{"compound": "Hf₃ZrN₄", "space_group": "Cmmm, No. 65", "method": "PBE", "volume [Å^3/atom]": 12}
{"compound": "SmHfSi", "space_group": "I4/mmm, No. 139", "method": "MACE-MPA-0 (machine-learned potential)", "remark": "without LO-TO splitting", "maximum zone-center phonon frequency (no LO-TO splitting) [cm⁻¹]": 254}
{"compound": "4H-silicon carbide", "method": "PBE", "harmonic mean of the directional hole effective masses [m_0]": 0.623, "experimental value": "hole mass = 1 m_e (4H, density-of-states)"}
{"compound": "sillimanite (Al2SiO5)", "space_group": "Pnma", "method": "LDA", "remark": "doubtful: it includes the strain energy of another functional's geometry", "ΔHf [eV atom⁻¹]": -3.3, "experimental value": "formation enthalpy = -2586.1 kJ/mol (sillimanite, 298 K, assessed for consistency with phase equilibria)"}
{"compound": "ScAlN₂", "space_group": "R3̄m, No. 166", "method": "r2SCAN", "remark": "without LO-TO splitting", "maximum zone-center phonon frequency (no LO-TO splitting) [cm⁻¹]": 762}
{"compound": "indium(I) chloride", "system": "2D sheet", "method": "PBE", "average nearest-neighbour interatomic distance [Å]": 2.852, "vertical distance between the top and bottom atoms [Å]": 3.400, "length of lattice vector a [Å]": 4.434, "mean bond length between the Cl site and its 5 nearest neighbours [Å]": 3.117}
{"compound": "ZrAlB₄", "space_group": "Pmmm, No. 47", "system": "biaxial ε∥ = +1%, (001) plane", "method": "LDA", "lowest Γ-point phonon frequency excluding acoustic modes (imaginary reported as negative) [cm⁻¹]": 142.3}
{"compound": "Ga₃AlPAs₃", "space_group": "Amm2, No. 38", "method": "HSE06@PBE", "theoretical direct gap Eg,dir [eV]": 1.435}
{"compound": "Zn2SSe", "space_group": "P3m1", "system": "+3% uniaxial strain along [11-20], other dimensions held", "method": "Stillinger-Weber (force field)", "E(ε) − E(0) [meV atom⁻¹]": 7.186, "uniaxial stress (+ tensile, − compressive) [GPa]": 3.549}
{"compound": "FeAgGe4", "space_group": "I4/mcm", "method": "PBE", "ΔHf [eV atom⁻¹]": 0.1}
{"compound": "Sc₆InN₇", "space_group": "R3̄m, No. 166", "system": "at a pressure of 6 GPa", "method": "PBEsol", "volume [Å^3/atom]": 11}
{"compound": "MnFeCo", "space_group": "P3m1, No. 156", "method": "PBEsol", "density of electronic states g(E) within roughly 0.2 eV on either side of the Fermi level [states/eV per atom]": 1.366, "⟨vF⟩ [10⁵ m/s]": 2.912, "spin polarisation in the vicinity of the Fermi level [%]": -1.93, "max. atomic spin moment ms [Bohr magnetons]": 0.649}
{"compound": "GeSiO₄", "space_group": "C2, No. 5", "system": "biaxial ε∥ = -1%, (001) plane", "method": "PBEsol", "E(ε) − E(0) [meV atom⁻¹]": 0.620, "average in-plane normal stress (+ tensile, − compressive) [GPa]": -0.674}
{"compound": "Hg₂In", "space_group": "I4/mmm, No. 139", "method": "PBEsol", "ΔHf [eV atom⁻¹]": 0.0}
{"compound": "Ti₃TaAl₈", "space_group": "Imm2, No. 44", "system": "biaxial ε∥ = +1%, (010) plane", "method": "EAM (force field)", "volume [Å^3/atom]": 17}
{"compound": "Li₂CdSiSe₄", "space_group": "I4̄, No. 82", "system": "biaxial ε∥ = -1.2%, (001) plane", "method": "PBEsol", "relative change in the (001) interplanar spacing [%]": 1.589}
{"compound": "Zr₂As₂ClBr", "system": "2D sheet", "method": "HSE06@PBE", "theoretical direct gap Eg,dir [eV]": 1.847}
{"compound": "YFe₄Al₈", "space_group": "I4/mmm, No. 139", "system": "biaxial ε∥ = -0.8%, (001) plane", "method": "PBEsol", "magnetic moment per atom [μB per atom]": 0.4}
{"compound": "LiPtAl2", "space_group": "Fm-3m", "method": "PBEsol", "remark": "without LO-TO splitting", "maximum zone-center phonon frequency (no LO-TO splitting) [cm⁻¹]": 431}
{"compound": "In₂GaP₂Sb", "space_group": "P3m1, No. 156", "method": "r2SCAN", "polycrystalline shear wave velocity [km/s]": 2.630, "Debye temperature (elastic) [K]": 291.3}
{"compound": "dhcp gold", "method": "PBEsol", "density of electronic states g(E) within roughly 0.2 eV on either side of the Fermi level [states/eV per atom]": 0.292}
{"compound": "TiMoCoAl₅", "space_group": "P4/mmm, No. 123", "system": "ε_[100] = +1%, uniaxial", "method": "PBE", "density of electronic states g(E) within roughly 0.2 eV on either side of the Fermi level [states/eV per atom]": 0.725, "E(ε) − E(0) [meV atom⁻¹]": 0.167, "uniaxial stress (+ tensile, − compressive) [GPa]": 0.686}
{"compound": "Ge₅Si₃", "space_group": "P3m1, No. 156", "system": "ε_[11̄00] = +3.6%, uniaxial", "method": "Tersoff (force field)", "E(ε) − E(0) [meV atom⁻¹]": 12.22, "uniaxial stress (+ tensile, − compressive) [GPa]": 5.030}
{"compound": "A15 vanadium-gallium", "method": "PBE", "density of electronic states g(E) within roughly 0.2 eV on either side of the Fermi level [states/eV per atom]": 1.821}
{"compound": "erniggliite (Tl₂As₂SnS₆)", "system": "ε_[0001] = +0.5%, uniaxial", "method": "MACE-MPA-0 (machine-learned potential)", "volume [Å^3/atom]": 27, "experimental value": "unstrained Tl2As2SnS6 (P-3): volume = 25.17 Å³/atom (diffraction)"}
{"compound": "Na₅PF₂", "space_group": "P4/mmm, No. 123", "system": "at a pressure of 3 GPa", "method": "PBE+D3(BJ)", "volume [Å^3/atom]": 17}
{"compound": "α′-Ag3In", "space_group": "Pm-3m", "method": "PBEsol", "remark": "doubtful", "⟨vF⟩ [10⁵ m/s]": 12.51}
{"compound": "Ir₃MgN", "space_group": "Pm3̄m, No. 221", "method": "MS2", "density of electronic states g(E) within roughly 0.2 eV on either side of the Fermi level [states/eV per atom]": 0.791}
{"compound": "GeSi₃O₈", "space_group": "C2, No. 5", "system": "at a pressure of 4 GPa", "method": "SevenNet-l3i5 (machine-learned potential)", "lowest Γ-point phonon frequency excluding acoustic modes (imaginary reported as negative) [cm⁻¹]": 78.21}
{"compound": "Pb₂SnTiO₆", "space_group": "Pmm2, No. 25", "method": "PBE", "volume [Å^3/atom]": 14}
{"compound": "L12 PaIr₃", "method": "optB86b-vdW", "density of electronic states g(E) within roughly 0.2 eV on either side of the Fermi level [states/eV per atom]": 0.489, "⟨vF⟩ [10⁵ m/s]": 6.132}
{"compound": "LaB₂", "space_group": "I4/mmm, No. 139", "method": "r2SCAN", "density of electronic states g(E) within roughly 0.2 eV on either side of the Fermi level [states/eV per atom]": 0.517, "⟨vF⟩ [10⁵ m/s]": 5.580}